Compound  Symmetry  Case  Method  Remark  Calculated band-gap energy [eV]  expt.
Cd6SeS3Te2  C2  +3.6% shear strain between [100] and [010]  CAM-B3LYP  -  4.06  -
half-Heusler BiCoZr  -  uniaxial strain ∥ [110]: +2%, transverse dimensions constant  DSH+SOC  -  0.70  -
CoIrRuNb  Pmmm, orthorhombic  -1.6% biaxial strain parallel to (001)  HSE  -  0.00  -
SnY₂CaO₆  R3, rhombohedral  +4.5% biaxial strain parallel to (10-10)  B3PW91  -  5.23  -
Zn₃Rh₃Ir₃VTa₂  Imm2, orthorhombic  -  HSE  -  0.00  -
Ir₃Mg  Imm2, orthorhombic  at a pressure of 12 GPa  LDA  -  0.00  -
WNbS₂Te₂  P3m1, trigonal  -  LDA  -  0.00  -
A15 Ti₃Sb  -  -  HISS  -  0.00  band gap 0 eV (a metal, no gap)
HgLaS₂  Pmma, orthorhombic  in the LaAuS₂ lattice  HSE  -  0.00  -
Sb₄O₄SeS  Pm, monoclinic  -  HSE06+D3(BJ)  -  2.57  -
rhombohedral silver fulminate (AgNCO)  -  -  CAM-B3LYP  -  7.27  -
ordered In₀.₂₅Al₀.₇₅As  R3m, rhombohedral  -  DD-r2SCANH  -  1.92  -
Ge₂Si₇C  R3m, rhombohedral  -  HSEsol  -  0.00  -
Ta3Nb3As3SbP2  C2  -  HSE  -  0.00  -
rubidium hexafluorotungstate(V)  R-3, rhombohedral  in the RbCrF₆ lattice  GGA-PBEsol  doubtful: the cells may be in different spin or electronic states, so their differences needn't come from the stated change  0.00  -
ordered Mg₀.₅Zn₀.₅O  P3m1, trigonal  -  GLLB-SC  -  3.98  Mg0.5Zn0.5O (alloy): band gap 4.5 eV (film, metastable solid solution)